Simulation summary

hybrid DFT (HSE06) predicts that TaCu (P4/nmm) has a calculated energy band gap of 0.00 eV.

HLE16 predicts that CsK<sub>2</sub>Bi (Fm-3m) (lattice parameters set to CsK<sub>2</sub>Sb values) has a calculated energy band gap of 1.33 eV.

DFT (LDA) gives ordered ZnS<sub>0.25</sub>Se<sub>0.75</sub> (P3m1) (biaxial ε<sub>∥</sub> = -1.5%, (0001) plane) a calculated energy band gap of 1.30 eV.

In experiments on GaP (wurtzite, P63mc), the band gap is 2.13 eV (nanostructure, 4 K). DFT (r2SCAN) gives hexagonal gallium(III) phosphide a calculated energy band gap of 1.74 eV.